| Crystal | Space group | Case | Method | Result | experiment |
|---|---|---|---|---|---|
| Ag2TiO3 | Cmcm | - | r2SCAN+U | formation energy per atom -1.7 eV/atom | - |
| NiAs-type IrSb | - | - | DFT (PBEsol) | bulk modulus 181 GPa | - |
| Tl2GaTi(AsO4)3 | P2_13 | - | r2SCAN meta-GGA | κ_L along the highest-κ direction at 300 K (r2SCAN, BTE) 1.15 W/(m·K) | - |
| Ta2CSe2 | P-3m1 | spin-orbit: if heavy | the Boltzmann equation for a metal (r2SCAN, scaled by Ziman's formula, with PBEsol's spin-orbit correction) | r2SCAN Ziman electron-phonon resistivity at 77 K, SOC-corrected where applicable 8.98 μΩ·cm | - |
| MgCdGeO4 | Pnma | - | HSE06 hybrid DFT | formation energy per atom -1.9 eV/atom | - |
| PoTe2 | P-3m1 | - | G₀W₀@r2SCAN | τ_e at 2 eV (G₀W₀) 16.5 fs; G0W0 electron inelastic mean free path at 2 eV 16.3 nm; G0W0 electron inelastic mean free path at 5 eV 6.5 nm; τ_h at 2 eV (G₀W₀) 10.5 fs; G0W0 hole inelastic mean free path at 2 eV 9.9 nm | - |
| Gd2Fe3Ni7 | Cmmm | (110) surface | r2SCAN meta-GGA | surface energy 1.9 J m⁻² | - |
| SrMg2Pd2 | I4/mmm | - | r2SCAN meta-GGA | calculated bandgap energy 0.0 eV | - |
| As2TeO8 | P4_1 | - | r2SCAN+rVV10 | net spin moment 0.0 Bohr magnetons per atom | - |
| fluorite-type CuAl2 | Fm-3m | - | DFT (PBEsol) | atomic volume 16 Å3/atom | CuAl2 (I4/mcm): volume = 14.96 Å³/atom (diffraction) |
| Sr3HgHf2Zr2O12 | P1 | - | r2SCAN meta-GGA | mass density 7.31 g/cm^3; signed distance to the hull of all other phases (positive above) 29 meV/atom; energy of cohesion 6.50 eV/atom | - |
| CsBe2SbF8 | P-3 | - | rev-vdW-DF2 | atomic volume 17 Å3/atom | - |